| Crystal | Symmetry | Case | experimental value | Functional | Remark | Result |
|---|---|---|---|---|---|---|
| TiCrN₂ | P3m1 | ε = +1.5% along [0001], all other strain components zero | - | PBE | - | calculated band gap 0.00 eV |
| SnS₂ | Fd3̄m | - | - | PBEsol | - | hole mass (harmonic mean over directions) 0.800 m_e |
| HfSi2O6 | C2 | +1.6% biaxial strain in the (001) plane | - | SCAN | - | volume 15.5 Å³/atom |
| Ga2PAs | Pmn21 | - | - | LDA+SOC | - | mean electron effective mass 0.06 m_e |
| M'-YTaO₄ | - | - | YTaO4 (C2/c): optical gap = 5.0 eV (single crystal, absorption edge from Tauc plots of polarized transmittance) | PBEsol | - | calculated smallest direct gap 4.447 eV |
| Sr₂TiMoS₆ | I4/m | - | - | PW91 | - | formation energy -1.48 eV/atom |
| HfSiO₄ | Imm2 | external pressure of 7.5 GPa | - | PBE | - | hole mass (harmonic mean over directions) 2.284 m_e |
| Sn2CGe | P-4m2 | - | - | PBEsol | - | density 6.175 g/cm³; mean distance to the nearest neighbour 2.351 Å; lattice constant a 3.907 Å; lattice constant c 5.674 Å; mean distance from the Sn site to its 2 nearest neighbours 2.279 Å |
| Heusler Co₂FeGa | - | - | - | AM05 | - | density of states within about 0.2 eV of the Fermi level 0.326 states/eV per atom; mean Fermi velocity 5.390 10⁵ m/s; spin polarisation near the Fermi level 36.66 %; largest spin moment on one atom 2.752 μB |
| PtIrSi₂ | Pmn2₁ | under biaxial strain of +2% in the (001) plane | - | r²SCAN | - | density of states within about 0.2 eV of the Fermi level 0.127 states/eV per atom |
| BiSb₃S₆ | - | 2D form | - | LDA | doubtful | ionization energy 5.64 eV |
| face-centered cubic Ir | - | - | C44 = 270 GPa (0 K), Poisson's ratio = 0.26, longitudinal speed of sound = 5.444 km/s (298 K, quasi-isotropic), transverse speed of sound = 3.145 km/s (298 K, quasi-isotropic), Debye temperature = 420 K (low-temperature value) | PBE | - | elastic constant C44 255.1 GPa; Poisson's ratio (Hill average) 0.246; longitudinal speed of sound in a polycrystal 5.307 km/s; transverse speed of sound in a polycrystal 3.081 km/s; elastic Debye temperature 417.0 K |
| TiO₂ (anatase) | - | +1% axial strain in the [110] direction | unstrained TiO2 (I41/amd): volume = 11.17 Å³/atom (diffraction) | CHGNet 0.3.0 (machine-learned potential) | - | volume 11.7 Å³/atom |
| TiSn₃S₄Te₄ | R3m | - | - | PET-OMat-S (machine-learned potential) | - | elastic constant C44 1.33 GPa |
| Mg16EuAl12 | I-43m | - | - | PBE+U | - | formation energy -0.06 eV/atom |
| Ag | Fm-3m | +2.4% uniaxial strain along [110] | unstrained Ag (Fm-3m): volume = 17.06 Å³/atom (diffraction) | PBE | - | volume 18.0 Å³/atom |
| Mn₂FeNi | P4/mmm | - | - | SevenNet-0 (machine-learned potential) | - | formation energy -0.01 eV/atom |
| ordered Sn₀.₇₅Si₀.₂₅ | P3m1 | -0.75% axial strain in the [0001] direction | - | PBEsol | - | mean transverse strain 0.149 % |
| Ta₂NbN₃ | P6̄ | - | - | PET-OMat-S (machine-learned potential) | - | volume 11.6 Å³/atom |
| KCdSb | P4/nmm | -1.5% axial strain in the [110] direction | - | AM05 | without LO-TO splitting | highest zone-center phonon frequency 144 cm-1 |
| CdSnCu₂S₄ | C2 | - | - | PBE+D3(BJ) | - | volume 17.5 Å³/atom |
| LiNaO | I4/mmm | - | - | PBE | without LO-TO splitting | highest zone-center phonon frequency 561 cm-1 |
| Mg2AuCu3 | R-3m | +1.5% biaxial strain in the (0001) plane | - | PBE | - | lattice constant a 5.074 Å; lattice constant c 12.93 Å; density 7.537 g/cm³; mean distance to the nearest neighbour 2.697 Å; shortest distance from Au to its first shell of neighbours 2.606 Å; longest distance from Au to its first shell of neighbours 2.982 Å |
| ordered PbS₀.₅Te₀.₅ | Pmm2 | - | - | MACE-MPA-0 (machine-learned potential) | - | volume 32.6 Å³/atom |